Calculated properties

formula & space group & system & measured & method & remark & theoretical Eg^dir [eV] \\
\hline
tetragonal PbTiO3 & - & +0.75% [110] uniaxial strain & - & r2SCAN meta-GGA & - & 2.767 \\
orthorhombic tridymite (SiO2) & C2221 & biaxially strained by -0.5% in the (001) plane & unstrained SiO2 (P42/mnm): optical gap 8.75 eV (single crystal, 290 K, optical absorption threshold) & TM & - & 5.558 \\
NaBeSb & P-6m2 & - & - & ωB97X & - & 5.901 \\
In2Al2GaP4As & Imm2 & - & - & r²SCAN+D3(BJ)-ATM+SOC & - & 1.647 \\
CdI2-type SiS2 & P-3m1 & +0.5% uniaxial strain along [11-20] & - & vdW-DF3-opt2 & - & 1.910 \\
Cu6SnWSe4S4 & Imm2 & - & - & r²SCAN50 & - & 4.281 \\
KNaTiF6 & P312 & biaxially strained by +3% in the (10-10) plane, cell otherwise fixed & - & r2SCAN meta-GGA & - & 5.611 \\
B2PAs & I-42d & - & - & HSE06 hybrid DFT & - & 2.087 \\
2H β-CuCNS & - & - & CuCNS (rhombohedral beta-CuCNS, R3m): smallest direct gap 3.84 eV (film, UV-vis absorption) & SCAN0 & - & 4.481 \\
Zn4SSeTe2 & Cm & -3% uniaxial strain along [010] & - & N12 & - & 0.436 \\
weberite-type La3TaO7 & - & +1% strain along the [100] axis, no transverse cell relaxation & unstrained La3TaO7 (orthorhombic weberite, Cmcm): band gap 4.6 eV & r2SCAN meta-GGA & - & 4.130 \\
YGaN2 & P-4m2 & - & - & AM05 & - & 1.768 \\
Be2Hg2ZnS5 & I-4m2 & -1.2% [110] uniaxial strain & - & DD-PBE0 & - & 2.023 \\
NbVO5 & Pmn21 & - & - & DSH & - & 4.690 \\
CdIn2S4 & I4/m & - & CdIn2S4 (Fd-3m): smallest direct gap 2.5 eV (300 K, reflectivity) & HSE06 hybrid DFT & - & 2.536 \\
ordered MgSe0.4Te0.6 & R3m & - & - & r²SCAN+rVV10 & - & 2.331 \\
BeZnTe2 & R3m & - & - & r2SCAN meta-GGA & - & 2.531 \\
Ag3PO4 & P-3m1 & - & - & SG4 & doubtful: the gap is so narrow that the bands may be crossed or inverted & 0.763 \\
BeCdGe2As4 & I-4 & using the BeCdSi2As4 cell parameters & - & HSE06 hybrid DFT & - & 1.376 \\
chalcopyrite LiInTe2 & - & biaxially strained by +2.4% in the (110) plane, cell otherwise fixed & unstrained LiInTe2 (chalcopyrite, I-42d): band gap 1.46 eV & B1WC & - & 2.133 \\
Cd5ZnSeS3Te2 & Cm & biaxially strained by -3% in the (010) plane, cell otherwise fixed & - & r2SCAN meta-GGA & - & 1.167 \\
La2TiO5 & Cmcm & - & - & DD-r²SCANH & - & 5.518 \\
SnSi2 & I-4m2 & - & - & evGW0@r²SCAN & - & 0.766 \\
GeIBr2 & C2/m & at 6 GPa & - & MS1 & - & 2.352 \\
KNa2VO4 & I-42m & - & - & HSE06 hybrid DFT & - & 5.664 \\
AlTaO4 & Cmmm & - & - & HSE06 hybrid DFT & - & 3.557 \\
SrLa2SnO6 & R-3 & -1.5% [11-20] uniaxial strain & - & DD-RSH-CAM & - & 7.167 \\
PbBiVO5 & P-1 & at 2.5 GPa & - & r2SCAN meta-GGA & - & 3.182 \\
Pb4MgS3Se2 & I4mm & - & - & LAK & - & 1.313 \\
SrMg3O4 & Cmmm & - & - & DFT (PBEsol) & - & 3.155 \\
MgZnO2 & P-4m2 & -4.5% biaxial strain in the (001) plane & MgZnO2 (alloy, P63mc): band gap 4.5 eV (film) & HSE06 hybrid DFT & - & 3.396 \\
wurtzite MgSe & P63mc & biaxially strained by +2.4% in the (11-20) plane & unstrained MgSe (zincblende, F-43m): band gap 4.0 eV & r²SCAN-L & - & 2.945 \\